Calculations on Pb2Sc2O5 (P4/mmm) with mBEEF yield a calculated smallest direct gap of 1.205 eV.
With sX-LDA, we obtain for CaLa2O4 (Fd-3m) a calculated smallest direct gap of 5.038 eV.
Calculations on Al4N2PAs (Pmm2, No. 25) with r2SCAN+D3(BJ) (remark: doubtful: the gap is so narrow that the bands may be crossed or inverted) yield a calculated smallest direct gap of 0.108 eV.
With PBEsol+U, we obtain for Sr4SiGeO8 (Cmmm, No. 65) a calculated smallest direct gap of 3.200 eV.
Calculations on strontium peroxide (I4/mmm, No. 139) (ε = +2% along [100], all other strain components zero) with DFT-HSE06 yield a calculated smallest direct gap of 4.511 eV, a ΔE vs. the undeformed cell of 3.020 meV atom⁻¹ and a uniaxial stress (+ tensile, − compressive) of 3.365 GPa.
Calculations on SiSe2 (P-3m1) with GW (G0W0@r2SCAN) yield a calculated smallest direct gap of 1.992 eV.
With DSH, we obtain for C8O4Te2 (Pnnm) (+3% biaxial strain in the (001) plane) a calculated smallest direct gap of 2.907 eV.
With DFT-HSE06, we obtain for strontium oxide (P63/mmc, No. 194) ((11-20) plane strained biaxially by -2%) a calculated smallest direct gap of 4.607 eV, a median energy of optical transitions of 10.74 eV, a ΔE vs. the undeformed cell of 8.567 meV atom⁻¹ and a mean in-plane normal stress in the tension-positive convention of -4.111 GPa. When unstrained SrO (NaCl type, Fm-3m) is measured, the smallest direct gap is 5.79 eV (single crystal, 2 K, direct gap at X point).
Calculations on MgIn2Se2Te2 (C2, No. 5) ((001) plane strained biaxially by -1.2%) with evGW0@r2SCAN yield a calculated smallest direct gap of 2.282 eV.
With HSE06+D3, we obtain for arsenic selenide (C2/m, No. 12) (external pressure of 3 GPa) a calculated smallest direct gap of 1.014 eV and a harmonic mean of the directional hole effective masses of 0.270 m0. Experiment gives As2Se3 (phase not stated) at ambient pressure a smallest direct gap of 2.0 eV (single crystal, 300 K, optical absorption).
With MS2, we obtain for cubic barium zirconate (Pm-3m, No. 221) a calculated smallest direct gap of 3.741 eV. In the lab, it shows a smallest direct gap of 4.89 eV (cubic perovskite, UV-visible transmittance).
Calculations on CaSnCl6 (R-3) with PBEsol+U+SOC yield a calculated smallest direct gap of 2.884 eV.
Calculations on C16H4Cl4P4 (P-1, No. 2) with rVV10 yield a calculated smallest direct gap of 1.258 eV.
Calculations on Cd2SeTe (P3m1, No. 156) with r2SCAN50 yield a calculated smallest direct gap of 3.275 eV.
With DFT-HSE06, we obtain for SrTaSbO6 (P312) a calculated smallest direct gap of 4.807 eV.
Calculations on krypton (P63/mmc, No. 194) with HSEsol yield a calculated smallest direct gap of 8.623 eV and a harmonic mean of the directional hole effective masses of 3.008 m0. When Kr (solid, Fm-3m) is measured, the band gap is 11.7 eV.
With DFT-HSE06, we obtain for La3In3Se2S4 (P1) a calculated smallest direct gap of 1.645 eV.
With DFT (LDA), we obtain for TlGaSSe (P63mc, No. 186) (under uniaxial strain of +3.6% in the [11-20] direction) a calculated smallest direct gap of 0.179 eV.
Calculations on NaAu3ZrSe2S2 (Cmm2, No. 35) (lattice parameters set to NaAg3ZrSe2S2 values) with DFT-HSE06 yield a calculated smallest direct gap of 1.248 eV and a median energy of optical transitions of 5.039 eV.
With DFT-PBEsol, we obtain for Zn3STe2 (P3m1, No. 156) (under uniaxial strain of -0.5% in the [1-100] direction) a calculated smallest direct gap of 0.234 eV.
Calculations on C8H10P2 (P21/c, No. 14) (external pressure of 2 GPa) with M06-SX yield a calculated smallest direct gap of 4.537 eV.
Calculations on PbS3 (P21/m, No. 11) with r2SCANh yield a calculated smallest direct gap of 0.818 eV.
Calculations on Pb3CdSeTe3 (Cm) (+3% biaxial strain in the (001) plane) with DFT-PBEsol yield a calculated smallest direct gap of 0.732 eV.
With GW (G0W0@HSE06), we obtain for SnS2O8 (C2/m, No. 12) a calculated smallest direct gap of 6.582 eV.
With HSE06+D3(BJ), we obtain for C5H7N11O6 (P-1, No. 2) (external pressure of 2 GPa) (remark: doubtful: the cell isn't fully relaxed) a calculated smallest direct gap of 3.085 eV and a harmonic mean of the directional hole effective masses of 8.386 m0.
With PBEsol+D3(BJ), we obtain for C9H8BrNO2 (P-1, No. 2) (external pressure of 8 GPa) a calculated smallest direct gap of 1.327 eV.
With r2SCAN0, we obtain for In2Al4As5Sb (P3m1, No. 156) ((0001) plane strained biaxially by +1%) a calculated smallest direct gap of 2.056 eV.
Calculations on B20 ruthenium monosilicide with WC yield a calculated smallest direct gap of 0.361 eV. In the lab, it shows a band gap of 0.26 eV (electrical transport).
With DFT-HSE06, we obtain for ZrSnSe4 (Imm2) a calculated smallest direct gap of 1.308 eV.
With DFT-HSE06, we obtain for Ge2Sb2Se5 (Cm, No. 8) (under uniaxial strain of +0.5% in the [100] direction) (remark: doubtful: the cells may differ in a second way, such as a distortion that only some of them made, so their differences needn't come from the stated change) a calculated smallest direct gap of 0.277 eV.
Calculations on Cd2Hg2S3Se (Pm) (-2.25% biaxial strain in the (010) plane, other dimensions held) with DFT-HSE06 yield a calculated smallest direct gap of 1.063 eV, a ΔE vs. the undeformed cell of 11.87 meV atom⁻¹ and a mean in-plane normal stress in the tension-positive convention of -3.169 GPa.
Calculations on C4H7BrINTe2 (Cc, No. 9) with DFT-HSE06 yield a calculated smallest direct gap of 2.781 eV and a harmonic mean of the directional hole effective masses of 2.299 m0.